PBEsol gives SiGe (#187) (-3.6% (10-10) biaxial strain) a transverse acoustic velocity vT in polycrystalline form of 3.458 km s⁻¹ and a θD from elastic constants of 422.1 K. PBEsol gives TaNbC (P3m1) (1 + 1 superlattice) a transverse acoustic velocity vT in polycrystalline form of 3.299 km s⁻¹ and a θD from elastic constants of 457.5 K. PBEsol predicts that 2H-SiC (+2% (0001) biaxial strain) has a transverse acoustic velocity vT in polycrystalline form of 7.557 km s⁻¹ and a θD from elastic constants of 1121 K. Measurements on unstrained SiC (phase not stated) find a transverse speed of sound of 7.27 km/s and a Debye temperature of 1200 K (298 K). PBEsol predicts that AlBPSb (#156) (uniaxial strain ε = +1.6% along [0001]) has a transverse acoustic velocity vT in polycrystalline form of 3.799 km s⁻¹ and a θD from elastic constants of 465.0 K. PET-OMAD-S (machine-learned potential) predicts that Ta2ScYO8 (#3) has a transverse acoustic velocity vT in polycrystalline form of 2.532 km s⁻¹ and a θD from elastic constants of 369.2 K. PBEsol predicts that Al4Sb3As (#160) has a transverse acoustic velocity vT in polycrystalline form of 2.721 km s⁻¹ and a θD from elastic constants of 298.0 K. PBEsol predicts that dolomite CaMgC2O6 (R-3) has a transverse acoustic velocity vT in polycrystalline form of 3.992 km s⁻¹ and a θD from elastic constants of 603.5 K. In the lab, it shows a transverse speed of sound of 4.293 km/s (dolomite) and a Debye temperature of 602.5 K (single crystal, 298 K, from elastic constants, Hill average from single-crystal elastic constants, ultrasonic pulse). PBEsol predicts that wurtzite AlP has a transverse acoustic velocity vT in polycrystalline form of 4.329 km s⁻¹ and a θD from elastic constants of 525.2 K. As measured, AlP (F-43m) has a Debye temperature of 687 K (300 K). PBEsol gives AlGaN2 (#160) a transverse acoustic velocity vT in polycrystalline form of 4.848 km s⁻¹ and a θD from elastic constants of 722.7 K. PBEsol gives ZnTe (F-43m) (+1% uniaxial strain along [111]) a transverse acoustic velocity vT in polycrystalline form of 2.054 km s⁻¹ and a θD from elastic constants of 224.7 K. Experimentally, unstrained ZnTe (F-43m) has a Debye temperature of 223 K. PBEsol predicts that GeSi3 (#42) (uniaxial strain ε = -1% along [100]) has a transverse acoustic velocity vT in polycrystalline form of 3.759 km s⁻¹ and a θD from elastic constants of 447.2 K. rSCAN gives Li3NaI4 (#221) a transverse acoustic velocity vT in polycrystalline form of 1.778 km s⁻¹ and a θD from elastic constants of 190.5 K. PBEsol predicts that K8SeS3 (Pm-3m) has a transverse acoustic velocity vT in polycrystalline form of 2.196 km s⁻¹ and a θD from elastic constants of 226.3 K. PBE gives MgBa3S4 (#221) a transverse acoustic velocity vT in polycrystalline form of 2.583 km s⁻¹ and a θD from elastic constants of 273.5 K. SevenNet-0 (machine-learned potential) predicts that Bi2LaSr3 (#71) has a transverse acoustic velocity vT in polycrystalline form of 1.254 km s⁻¹ and a θD from elastic constants of 123.3 K. PBEsol gives Zn2STe (#160) (+0.75% (0001) biaxial strain) a transverse acoustic velocity vT in polycrystalline form of 2.313 km s⁻¹ and a θD from elastic constants of 267.8 K. PBEsol gives GaAl2N3 (P3m1) (-2% biaxial strain in the (0001) plane) a transverse acoustic velocity vT in polycrystalline form of 5.097 km s⁻¹ and a θD from elastic constants of 773.6 K. PBEsol gives zincite (ZnO) (-0.5% (0001) biaxial strain) a transverse acoustic velocity vT in polycrystalline form of 2.604 km s⁻¹ and a θD from elastic constants of 385.2 K. As measured, unstrained ZnO (P63mc) has a Debye temperature of 414 K (calorimetric, T→0 limit from published cryogenic heat capacities). As measured, unstrained ZnO (wurtzite, P63mc) has a transverse speed of sound of 2.833 km/s (single crystal, 293 K, Hill average from single-crystal constants, ultrasonic pulse). PBE+D3(BJ) predicts that AlGaO3 (#160) (-0.5% (0001) biaxial strain) has a transverse acoustic velocity vT in polycrystalline form of 3.217 km s⁻¹ and a θD from elastic constants of 490.3 K. PET-OMAD-S (machine-learned potential) gives Pd4CaSrP4 (#65) a transverse acoustic velocity vT in polycrystalline form of 2.797 km s⁻¹ and a θD from elastic constants of 363.9 K. PBEsol gives zincblende GaSb (#216) (+1% (001) biaxial strain) a transverse acoustic velocity vT in polycrystalline form of 2.364 km s⁻¹ and a θD from elastic constants of 254.6 K. In experiments on unstrained GaSb (F-43m), the transverse speed of sound is 2.52 km/s. In experiments on unstrained GaSb (cubic, F-43m), the Debye temperature is 269 K (300 K). PBEsol predicts that AlGaSb2 (#115) has a transverse acoustic velocity vT in polycrystalline form of 2.486 km s⁻¹ and a θD from elastic constants of 268.4 K. PBEsol gives Al2CuAu (#10) a transverse acoustic velocity vT in polycrystalline form of 1.967 km s⁻¹ and a θD from elastic constants of 268.3 K. PET-OMAD-S (machine-learned potential) predicts that Ag3Al (#221) has a transverse acoustic velocity vT in polycrystalline form of 1.792 km s⁻¹ and a θD from elastic constants of 237.9 K. PBEsol predicts that AlIn2N3 (#119) has a transverse acoustic velocity vT in polycrystalline form of 3.348 km s⁻¹ and a θD from elastic constants of 467.1 K. PBEsol gives InAlPAs (P3m1) (+1.5% biaxial strain in the (0001) plane) a transverse acoustic velocity vT in polycrystalline form of 2.849 km s⁻¹ and a θD from elastic constants of 324.6 K. PBEsol gives K5Na3S4 (P-43m) a transverse acoustic velocity vT in polycrystalline form of 2.088 km s⁻¹ and a θD from elastic constants of 226.1 K. LDA gives Lu2VPO8 (I-4m2) a transverse acoustic velocity vT in polycrystalline form of 3.162 km s⁻¹ and a θD from elastic constants of 464.8 K. PBEsol predicts that NiCo3Si8 (#221) has a transverse acoustic velocity vT in polycrystalline form of 3.937 km s⁻¹ and a θD from elastic constants of 564.4 K. PET-OMAD-S (machine-learned potential) gives Ba3SrS4 (Pm-3m) a transverse acoustic velocity vT in polycrystalline form of 2.463 km s⁻¹ and a θD from elastic constants of 260.2 K. PET-OMAD-S (machine-learned potential) predicts that Ti3ZrN4 (#221) has a transverse acoustic velocity vT in polycrystalline form of 4.952 km s⁻¹ and a θD from elastic constants of 759.6 K. PBEsol predicts that cubic ZnS (uniaxial strain ε = -1.5% along [111]) has a transverse acoustic velocity vT in polycrystalline form of 2.847 km s⁻¹ and a θD from elastic constants of 355.4 K. In the lab, unstrained ZnS (F-43m) shows a transverse speed of sound of 2.78 km/s (from the shear modulus and density). In the lab, unstrained ZnS (cubic, F-43m) shows a Debye temperature of 315 K (300 K).